compound, symmetry, case, theory, remark, result, measured
zirconium indium nitride Zr₄In₂N, I4₁/amd, -, HISS, -, theoretical electronic band gap 0.00 eV, -
Ge1 Ru3 Si2, P4/mmm, "(110) slab, 8.3 Å film", DFT (PBEsol), -, E_vac − EF 4.96 eV, -
manganese metagermanate (MnGeO₃), C2/c, -, r2SCAN meta-GGA, not the ground state, net spin moment 1.00 μB/atom, -
Cs2GeAs2, Ibam, "neutral Ge vacancy, 30-atom cell", DFT (PBEsol), "doubtful: the moment doesn't fit the electron count, so bands are partly filled on this k-mesh", total spin magnetic moment of the cell 3.828 μ_B; maximum site-projected spin moment 0.397 μ_B, -
ytterbium oxybromide (YbOBr), P4/nmm, "nanosheet, 2 layers", HSE06+D3(BJ), -, cleavage energy Ecl 0.53 J/m2, -
calcium ruthenium oxide CaRuO₄, I4₁, "neutral interstitial O (Oᵢ), 24-atom cell", HSE06 hybrid DFT, -, theoretical largest gap near EF 1.482 eV; theoretical HOMO-LUMO gap 1.482 eV; total spin magnetic moment of the cell 2 μ_B; maximum site-projected spin moment 0.950 μ_B, -
Tl5F3Br2, C2/m, "(010) surface, 8.6 Å film", DFT (PBEsol), -, theoretical electronic band gap 2.81 eV, -
Sr2AgZn, P4/mmm, -, r2SCAN+SOC, -, density of states N(E) averaged over approximately EF ± 0.4 eV 0.718 states/eV per atom, -
SrCuBi intermetallic, P6̄m2, "(112̄0) slab, 4.5 Å film", DFT (PBEsol), -, E_surf 0.72 J/m2, -
L12 TiIr3, Pm-3m, "Cu substituting for Ir, 1 in 24", BEEF-vdW, doubtful: it includes the strain energy of another functional's geometry, substitutional energy 0.84 eV, -
barium manganese fluoride (BaMnF₄), Cmc2₁, "(010) slab, 15.1 Å film", r2SCAN meta-GGA, not the ground state, maximum site-projected spin moment 4.367 μ_B, -
Ir₂CoNi intermetallic, I4/mmm, "Zn dopant on a Ni site (Zn(Ni)), 1 in 8", r2SCAN meta-GGA, -, cell parameter a 3.796 Å; unit-cell parameter c 7.127 Å; avg. dopant–NN distance (12 neighbors) 2.661 Å; relative change in mean atomic volume 0.607 %, -
Cd8 P1 S5 Te2, P1, close pair, r2SCAN meta-GGA, "doubtful: the moment doesn't fit the electron count, so bands are partly filled on this k-mesh", total spin magnetic moment of the cell 0.713 μ_B; maximum site-projected spin moment 0.225 μ_B, -
Zr₄PdAu intermetallic, P4/mmm, "(110) slab, 4.7 Å film", PET-MAD-S 1.6 (machine-learned potential), -, E_surf 1.72 J/m2, -
Ga1 In2 P1 Sb2, I4̄m2, -, r2SCAN meta-GGA, -, formation enthalpy -0.24 eV per atom, -
Sr₂Rh₄ZnSn₃ intermetallic, P4̄m2, -, optB86b-vdW, -, density of states N(E) averaged over approximately EF ± 0.4 eV 0.491 states/eV per atom, -
zirconium zinc silicide Zr₂ZnSi, Amm2, "neutral vacant Zr site (Va(Zr)) (next to 4 Si and 3 Zn), 28-atom cell, from the pure elements", r2SCAN meta-GGA, -, E_f 4.38 eV, -
F1 H3 Mg8 N4, R3̄m, -, r2SCAN meta-GGA, -, theoretical electronic band gap 1.11 eV, -
ferberite (iron tungstate), -, -, DFT (PBEsol), -, cell volume per atom 10.8 Å3/atom, volume = 11.25 Å³/atom (diffraction)
PuCoAl intermetallic, P6̄2m, "In dopant on an Al site (In(Al)), 11.1% In", GAM, doubtful, density of states N(E) averaged over approximately EF ± 0.4 eV 2.105 states/eV per atom; DOS spin polarization near EF 69.66 %; total spin magnetic moment of the cell 43.16 μ_B; maximum site-projected spin moment 5.334 μ_B, -
RbO2F2, C2/m, -, DFT (PBEsol), -, shortest nearest-neighbor distance 1.175 Å, -
barium gold oxide BaAuO₂, P6₃/mmc, "F dopant on an O site (F(O)), 1 in 16", r2SCAN meta-GGA, -, cell parameter a 4.234 Å; unit-cell parameter c 12.03 Å; mean nearest-neighbor distance dNN of the dopant site 2.058 Å; relative change in mean atomic volume 0.409 %, -
Mo3 S5 Se5 Ta2, P1, "Cr dopant on a Mo site (Cr(Mo)) (next to 4 S and 2 Se), 1 in 6", r2SCAN+rVV10, -, density of states N(E) averaged over approximately EF ± 0.4 eV 0.375 states/eV per atom, -
titanium dibromide (TiBr₂), C2/m, "nanosheet, 3 layers", rVV10, -, E_vac − E_VBM 4.48 eV, -